DFT results

We ran r2SCAN on a (010)-oriented Bi2Sb2S3Te3 surface (Cm, monoclinic) (d_slab = 4.1 Å) and found that its E_vac − E_CBM is 3.5 eV.
We ran PBEsol on the Rh-Co compound RhCo (P63/mmc, hexagonal) and found that its volume is 12 Å3/atom.
We ran SevenNet-l3i5+D3(BJ) (machine-learned potential) on beta-zirconium nitride chloride and found that its volume is 17 Å3/atom. Experiment gives ZrNCl (R-3m) a volume of 17.29 Å³/atom (diffraction).
When LaScNb2O8 (lanthanum scandium niobium oxide) (I-4, tetragonal) is calculated with SevenNet-l3i5+D3(BJ) (machine-learned potential), the c11 is 210.4 GPa, the c12 is 134.0 GPa, the c13 is 85.87 GPa, the c33 is 179.6 GPa and the c44 is 22.53 GPa.